First-principles data

compound; symmetry; case; measured; method; remark; result
Y2BiO2; I4/mmm, #139; (001)-oriented surface; -; r2SCAN; -; surface energy per unit area 1.00 J m⁻²
Ca2IrGaC6; P-6m2, #187; -; -; a learned potential, on slabs that it relaxed and DFT didn't; -; "average surface energy of the equilibrium crystal shape from slabs relaxed with a machine-learned potential rather than DFT 1.06 J m⁻²; relative area of the predominant {hkl} family on the equilibrium crystal shape (ECS), from MLIP-optimized slabs without DFT reoptimization 57 %; Wulff shape flatness (MLIP-relaxed slabs, no DFT relaxation) 3.91; elongation of the equilibrium crystal shape from slabs relaxed with a machine-learned potential rather than DFT 1; ECS sphericity from MLFF-relaxed slabs without DFT relaxation 0.70"
Pb5Sn4Te10; R-3m, #166; -; -; r2SCAN; -; "density 7.21 g/cc; decomposition energy ΔEd (compound minus competing phases) 20 meV/atom; cohesive energy (E_coh) 2.98 eV/atom; total density of states (TDOS) at EF 0.51 per eV per atom"
Cs7Li2Si2O8; P-1, #2; (210)-oriented surface; -; PBE; -; surface energy per unit area 0.09 J m⁻²
0.92 µm of GaAs, doped to 1e15 cm⁻³; -; -; -; VASP (PBE); -; "breakdown voltage (BV) 22.4 V; base-10 logarithm of the tunnel current density at breakdown 2.82 A/cm²; Eth for electron-initiated impact ionization 2.63 eV; electron drift velocity at the breakdown field 0.551 10⁷ cm/s; electric field at αp = 10⁴ cm⁻¹ 0.215 MV/cm"
Lu2CCl2; R-3m, #166; -; -; HSE06; -; theoretical smallest direct band-gap energy Eg,dir 1.85 eV
WSe2:Ta (35% WS2, [Ta] = 10^20.61 cm⁻³, growth temperature 1100 °C, anion share 0.6); -; -; -; VASP (PBEsol with hybrid band edges); -; "log₁₀(p/cm⁻³) 20.61; log₁₀ of the solute saturation concentration in cm⁻³ 20.76; μ − μ_sat -0.0988 eV"
LiYPd2; Fm-3m, #225; (211)-oriented surface; -; r2SCAN; -; surface energy per unit area 1.18 J m⁻²
Cs2GeCl6; Fm-3m, #225; (111)-oriented surface; -; r²SCAN+rVV10; -; "depth of the valence band maximum below the vacuum level in semilocal DFT 6.81 eV; electron affinity (semilocal DFT) 4.34 eV"
Co2P; Fm-3m, #225; -; Co2P (Pnma): density 7.55 g/cm³ (theoretical density); PBE; -; "density 7.21 g/cc; decomposition energy ΔEd (compound minus competing phases) -113 meV/atom; cohesive energy (E_coh) 5.08 eV/atom; total density of states (TDOS) at EF 0.50 per eV per atom"
PbLa2F2; P-3m1; -; -; HSE06; -; theoretical energy band gap 0.32 eV
TlAs4O6Br; P6/mmm; -; -; vdW-DF3-opt2; -; theoretical energy band gap 3.00 eV
VNi2Pd4Pt3; P2/m, #10; -; -; a learned potential, harmonic, on a structure that the potential relaxed and DFT didn't; -; "wavenumber of the lowest-lying q = 0 optical phonon computed with an ML potential (negative for an unstable mode) 56 cm⁻¹; highest zone-centre mode wavenumber from an ML force field neglecting LO/TO splitting 282 cm⁻¹; lowest phonon frequency at cell-doubling wavevectors from a machine-learning potential (negative if imaginary) 27 cm⁻¹; most negative phonon frequency (MLIP, 0 if no imaginary modes) 0 cm⁻¹; MLIP maximum phonon frequency 294 cm⁻¹; first moment of the normalised phonon DOS from a machine-learned potential 157 cm⁻¹"
Li5ReO6; C2/m, #12; (11-1)-oriented surface; -; HSE06, with the vacuum from r²SCAN+rVV10; -; "IP (HSE06) 7.30 eV; depth of the HSE06 conduction band edge below the vacuum level at the most stable surface 3.68 eV"
Lu2PdAg; Fm-3m; (110) surface; -; RPBE; relaxed again to a volume 9% larger than its try's; RPBE ΔE_ads(*O) -2.31 eV
ScOF; Fddd, #70; -; ScOF (P21/c): volume 11.46 Å³/atom (diffraction); r2SCAN; -; V/N 12.3 Å³ per atom
AgGaGeS4; I-4; -; AgGaGeS4 (Fdd2): band gap 2.83 eV; HSE06; -; theoretical energy band gap 3.11 eV
Sr3SnS; Pnma; -; -; HSE06; -; theoretical smallest direct band-gap energy Eg,dir 1.16 eV
LaNi2Ge2; I4/mmm; -; -; r2SCAN; -; "density 7.70 g/cc; decomposition energy ΔEd (compound minus competing phases) -26 meV/atom; cohesive energy (E_coh) 4.90 eV/atom; total density of states (TDOS) at EF 0.79 per eV per atom"
BiInP2S6; P21, #4; -; -; HSE06+D3; -; formation energy per atom -0.38 eV/atom
TlNi2S2; I4/mmm, #139; -; volume 18.36 Å³/atom (diffraction); PBE; -; V/N 18.7 Å³ per atom
RaAgAs; P4/nmm, #129; -; -; r²SCAN+rVV10; -; formation energy per atom -0.71 eV/atom
HoSe3; Cmcm, #63; -; -; vdW-DF-cx; 4f moments left out; net magnetic moment μ 0.00 μB per atom
Mo2SeCl2; Cmcm, #63; -; -; HSE06; -; theoretical smallest direct band-gap energy Eg,dir 1.55 eV